Heusler SnMnRh2 by HSE06 hybrid DFT => V/N 15.3 A^3/atom [lab value: volume = 15.20 Å³/atom (diffraction)]
AuHf (P4/nmm, tetragonal) by r2SCAN meta-GGA => V/N 19.3 A^3/atom